Calculated properties

Calculations on MoZrS4 (P-6m2) (-2.4% biaxial strain in (0001), no Poisson relaxation) with GFN1-xTB (tight binding) (remark: doubtful: it relaxed to a cell whose proportions differ from the given one's by over 8%) yield an energy relative to the unstrained cell of 13.41 meV/atom and a mean in-plane stress, positive in tension of -4.831 GPa.
With DFT-PBE, we obtain for Ca3H2I4 (I4/mmm) (at 6 GPa) a volume of 30.9 Å³/atom.
With HSE06@PBE, we obtain for ZrHfLaRbO6 (Cm) (shear strain of +4.5% between the [010] and [001] directions) a calculated band gap of 5.20 eV.
Calculations on MnZnO2 (P3m1) with SevenNet-l3i5 (machine-learned potential) yield an elastic constant C44 of 22.15 GPa.
With DFT-PBE, we obtain for Ti2Mo3Ni (Cm) (at 6 GPa) a density of states within about 0.2 eV of the Fermi level of 1.113 states/eV per atom.
With DFT (LDA), we obtain for Pt2Na (Fd-3m) (same cell size and shape as NaAg2) (remark: doubtful) a density of states within about 0.2 eV of the Fermi level of 0.534 states/eV per atom.
With PET-OMat-S (machine-learned potential), we obtain for FeMnLi2O4 (P2) a volume of 9.5 Å³/atom.
With DFT-PBEsol, we obtain for Ir3LaGe2 (P6/mmm) (-1.5% uniaxial strain parallel to [1-100]) a volume of 17.3 Å³/atom.
Calculations on titanium orthosilicate (C2) (+4.5% uniaxial strain parallel to [001]) with rigid-ion Morse (force field) yield a volume of 19.0 Å³/atom.
With WC, we obtain for ordered NiGa0.5Al1.5 (Pmmm) (at 3 GPa) a calculated band gap of 0.00 eV.
Measurements on unstrained SnCdF6 (R-3) find a volume of 15.06 Å³/atom (diffraction). Calculations on SnCdF6 (R-3) ((0001) plane strained biaxially by +3%) with DFT (LDA) (remark: doubtful: it relaxed to a cell whose proportions differ from the given one's by over 8%) yield a volume of 13.6 Å³/atom.
Calculations on a two-dimensional crystal of germanium(II) sulfide with DFT-PBE yield a hole mass (harmonic mean over directions) of 0.391 m_e.
With DFT-PBE, we obtain for a two-dimensional crystal of Sc2SeTe2 (uniaxial ΔL/L0 = -2.4% along the in-plane direction orthogonal to a shortest lattice vector) (remark: doubtful) an electron effective mass of 0.50 m_e.
With MACE-MPA-0 (machine-learned potential), we obtain for BaPbZr2O6 (Amm2) (remark: without LO-TO splitting) a highest zone-center phonon of 701 cm-1.
With WC, we obtain for rock-salt lanthanum monoarsenide (Fm-3m) (+1% [111] uniaxial strain, lateral dimensions fixed) a calculated band gap of 0.00 eV.
As measured, PbTiO3 (P4mm) at ambient pressure has a density of 7.9 g/cm³ (single crystal). With DFT-PBE, we obtain for lead titanium oxide (I4/mcm) (at 12 GPa) a lattice constant a of 5.489 Å, a lattice constant c of 7.804 Å, a density of 8.562 g/cm³, a mean distance to the nearest neighbour of 2.087 Å, a shortest distance from O to its first shell of neighbours of 1.947 Å and a longest distance from O to its first shell of neighbours of 1.951 Å.
Measurements on InBr (Cmcm) find a band gap of 2.13 eV (single crystal, 2 K, wavelength-modulated absorption). With PBE0, we obtain for indium monobromide (Pm-3m) a calculated band gap of 2.36 eV.
Calculations on GeHf2N4 (Pm) with DFT-PBEsol (remark: doubtful) yield a hole mass (harmonic mean over directions) of 2.024 m_e.
With HSE06@PBE, we obtain for a two-dimensional crystal of gallium monosulfide (-0.8% uniaxial strain along the shortest lattice vector) an electron affinity of 3.28 eV.
With LAK, we obtain for MoWN (P2/m) (shear strain of +1.5% between the [010] and [100] directions) a density of states within about 0.2 eV of the Fermi level of 0.518 states/eV per atom.
Experimentally, unstrained HfTiO4 (Pbcn) has a density of 7.21 g/cm³. Calculations on HfTiO4 (I-4m2) (+1% biaxial strain in the (110) plane) with DFT (LDA) yield a lattice constant a of 3.850 Å, a lattice constant c of 10.06 Å, a density of 6.465 g/cm³, a mean distance to the nearest neighbour of 1.968 Å, a shortest distance from Ti to its first shell of neighbours of 1.961 Å and a longest distance from Ti to its first shell of neighbours of 1.962 Å.
Calculations on a two-dimensional crystal of BiSb3Se2Te4 (-0.5% uniaxial strain along the shortest lattice vector) with DFT-PBEsol yield an electron affinity of 4.41 eV.
Calculations on WC-type niobium mononitride ((0001) plane strained biaxially by +0.5%) with DFT-r2SCAN yield a density of states within about 0.2 eV of the Fermi level of 0.086 states/eV per atom, an energy relative to the unstrained cell of 1.270 meV/atom and a mean in-plane stress, positive in tension of 3.769 GPa.
With WC, we obtain for MgFBr (P6_3/mmc) a calculated band gap of 3.92 eV.